According to PW91, intermetallic FeRhNi2 (space group P3m1) has a density of states within about 0.2 eV of the Fermi level of 1.545 states/eV per atom, a mean Fermi velocity of 2.088 10⁵ m/s, a spin polarisation near the Fermi level of -35.70 % and a largest spin moment on one atom of 2.705 μB. According to rev-vdW-DF2, SiSe2 (space group Pa-3) has a density of 5.201 g/cm³, a mean distance to the nearest neighbour of 2.536 Å, a lattice constant a of 6.194 Å and a shortest distance from Si to another atom of 2.536 Å. In experiments on SiSe2 (phase not stated), the density is 3.665 g/cm³. At the Tersoff (force field) level, Ge7Si (space group Pmm2) (+3% (100) biaxial strain) shows a lowest optical phonon at the zone centre (negative if imaginary) of 108.9 cm⁻¹. According to DFT-LDA, intermetallic ZrNb (space group R-3m) (remark: doubtful: it includes the strain energy of another functional's geometry) has a formation energy of 0.28 eV per atom. At the GGA-PBE level, zinc-blende CdS (remark: without LO-TO splitting) shows a highest zone-center phonon of 216 cm⁻¹. In the lab, CdS (F-43m) shows a highest zone-centre phonon of 246 cm⁻¹ (film, 4.1 nm, 100 K, in situ resonant Raman). At the rigid-ion Morse (force field) level, Ba2ZrTiO6 (barium zirconium titanium oxide) (space group Fm-3m) (+1.5% (001) biaxial strain) shows a volume of 13.9 Å³ per atom. At the PET-MAD-S 1.6 (machine-learned potential) level, Cs2AgYCl6 (cesium silver yttrium chloride) (space group P4/mmm) shows a volume of 32.0 Å³ per atom. According to GFN1-xTB (tight binding), SiGe (space group P-6m2) (at 1 GPa) has a volume of 22.7 Å³ per atom. According to LAK, CrNbCSi (space group R3m) has a magnetic moment of 0.52 μB per atom. At the PET-OMat-S (machine-learned potential) level, Ti2Ni2AlSb (titanium nickel aluminum antimonide) (space group R3m) (-1.6% (0001) biaxial strain) shows an energy relative to the unstrained cell of 6.467 meV/atom and a mean in-plane stress, positive in tension of -4.018 GPa. At the GGA-PBE level, CdMn3Te4 (cadmium manganese telluride) (space group R3m) (+2.4% (0001) biaxial strain) shows a theoretical band gap of 0.22 eV. At the GGA-PBEsol level, In2MgGeO6 (space group P-6m2) shows a formation energy of -1.79 eV per atom. According to GGA-PBE, MgHgZn2O4 (magnesium mercury zinc oxide) (space group P3m1) (shear strain of +4.5% between the [0001] and [1-100] directions) (remark: doubtful: the gap is so narrow that the bands may be crossed or inverted) has a theoretical band gap of 0.13 eV. According to GGA-PBEsol, In2AlGaO6 (indium aluminum gallium oxide) (space group R3) (shear strain of +2.25% between the [1-100] and [0001] directions) has a mean distance to the nearest neighbour of 1.954 Å, a shortest distance from Al to its first shell of neighbours of 1.884 Å and a longest distance from Al to its first shell of neighbours of 2.016 Å. At the GGA-PBE level, Co2CuP2I2 (space group F-43m) shows a density of 5.489 g/cm³, a mean distance to the nearest neighbour of 2.352 Å, a lattice constant a of 10.64 Å and a mean distance from the Co site to its 3 nearest neighbours of 2.212 Å. At the SevenNet-l3i5+D3(BJ) (machine-learned potential) level, AlB5As6 (space group P-6m2) shows a shear modulus (Hill average) of 21.91 GPa, a Young's modulus (Hill average) of 56.93 GPa, an elastic constant C11 of 214.1 GPa, an elastic constant C12 of 122.0 GPa, an elastic constant C13 of -9.72 GPa and an elastic constant C33 of 27.52 GPa.